Calculated properties

[DFT-LDA] zinc diphosphide (No. 33): calculated VBM–CBM gap = 1.35 eV; vs measured: ZnP2 (P41212): band gap 2.14 eV (300 K, indirect absorption edge)